First-principles data

wurtzite InN (space group P6₃mc, hexagonal), Cd at the In position (Cd_In), 1 out of 18
functional: revPBE
remark: doubtful: it includes the strain energy of another functional's geometry
substitution energy E_sub: 2.07 eV

NiAs-type CrSb
functional: MACE-MPA-0 (machine-learned potential)
atomic volume: 21.2 A^3/atom
experiment: volume 19.88 Å³/atom (diffraction)

PtBi2 (space group I4/mmm)
functional: MACE-MPA-0 (machine-learned potential)
heat of formation: -0.14 eV atom⁻¹

monoclinic HgZn₇Se₈ (space group Pm, monoclinic)
functional: GLLB-SC
conduction-band effective mass: 0.10 m0

alpha-cristobalite SiO2 (space group P41212)
functional: GGA-PBEsol
remark: doubtful: it includes the strain energy of another functional's geometry
heat of formation: -2.77 eV atom⁻¹
experiment: formation enthalpy -909 kJ/mol (α-cristobalite, 298 K)

Cd3Hg2Te5 (space group I-4m2), (100) surface, 9.2 Å film
functional: PBE+D4
electron affinity χ: 3.87 eV

Si7C (space group P-43m)
functional: GGA-PBE
atomic volume: 17.5 A^3/atom

rhombohedral Al₂NP (space group R3m, rhombohedral), neutral N vacancy (V_N), 28-atom supercell
functional: r²SCAN
mean radial displacement of the defect's first coordination shell (positive outward): 0.082 Å
greatest distance moved by any host atom: 0.481 Å

Ga2TeSe (space group R3m), under -0.5% of biaxial strain in the (0001) plane (on the ordered crystal's own axes)
functional: PBE+D3(BJ)
lattice constant a: 3.919 Å
length of lattice vector c: 24.39 Å

orthorhombic CoPtSi₂ (space group Pmc2₁, orthorhombic), In at the Si position (In_Si) (next to 4 Co, 2 Pt and 2 Si), doped with 12.5% indium
functional: GGA-PBE
lattice constant a: 3.396 Å
length of lattice vector b: 6.078 Å
length of lattice vector c: 5.432 Å
avg. dopant–NN distance (8 neighbors): 2.674 Å
ΔV/V (per-atom volumes): 4.059 %

ZrNi4As2 (space group P42/mnm), (001) surface, 7.4 Å film
functional: GGA-PBEsol
work function Φ: 4.61 eV

monoclinic Al₂Se₃(010) slab (space group Cc, monoclinic), 13.4 Å thick film
functional: GGA-PBEsol
VBM depth below vacuum: 6.04 eV

orthorhombic Ti₂GaAl (space group Pmmm, orthorhombic), Cd at the Al position (Cd_Al), doped with 25% cadmium
functional: BLYP
density of states within about 0.4 eV of the Fermi energy: 0.831 states/eV per atom

tetragonal GaScP₂ (space group P-4m2, tetragonal)
functional: GGA-PBEsol
lattice constant a: 3.939 Å
length of lattice vector c: 11.68 Å
crystal density: 3.236 g/cm^3
avg. NN distance r_NN: 2.432 Å
mean interatomic distance between scandium and its 4 nearest neighbouring atoms: 2.529 Å

rhombohedral SrSi₂(11-20) slab (space group R-3m, rhombohedral), 5.8 Å thick film
functional: r²SCAN+D3(BJ)
remark: doubtful: it includes the strain energy of another functional's geometry
surface energy γ: 1.01 J/m2

3C-SiC (space group F-43m, cubic), B at the Si position (B_Si), 1 out of 16
functional: GGA-PBE
lattice constant a: 4.349 Å
avg. dopant–NN distance (4 neighbors): 1.753 Å
ΔV/V (per-atom volumes): -2.093 %

orthorhombic Ag₅PS₄Cl₂ (space group Amm2, orthorhombic), Br at the S position (Br_S) (4-fold site), 1 out of 12
functional: GGA-PBE
remark: doubtful: it includes the strain energy of another functional's geometry
substitution energy E_sub: 0.55 eV

rhombohedral WTi₃C₄ (space group R-3m, rhombohedral), Mo at the Ti position (Mo_Ti) (site 2 of 2), 1 out of 12
functional: r²SCAN
density of states within about 0.4 eV of the Fermi energy: 0.309 states/eV per atom

tetragonal NiCu₂ (space group I4/mmm, tetragonal), neutral Ni-on-Cu antisite defect (Ni_Cu), Cu-rich case, periodic cell with 27 atoms
functional: r²SCAN
ΔE_f: 0.00 eV

AlN, (0001) film, ca. 15 Å thick
functional: LDA
electron affinity χ: 2.30 eV

trigonal In₄Se₃S (space group P3m1, trigonal), neutral S vacancy (V_S), 32-atom supercell
functional: PBE+D3(BJ)
mean radial displacement of the defect's first coordination shell (positive outward): -0.239 Å
greatest distance moved by any host atom: 0.239 Å

tetragonal CdTeMoO₆ (space group P-42₁m, tetragonal), sheet, 2 ML
functional: r²SCAN+D3(BJ)
avg. NN distance r_NN: 1.863 Å
thickness between the outermost atoms: 16.86 Å
average spacing between adjacent layers: 9.065 Å

tetragonal TaP(110) slab (space group I4₁md, tetragonal), 7.1 Å thick film
functional: r²SCAN
computed energy band gap: 0.00 eV
experiment: bulk TaP (I41md): band gap 0 eV (metallic, no gap)

orthorhombic Fe₃CoB₂ (space group Fmm2, orthorhombic)
functional: r²SCAN
magnetic moment per atom: 1.31 μB/atom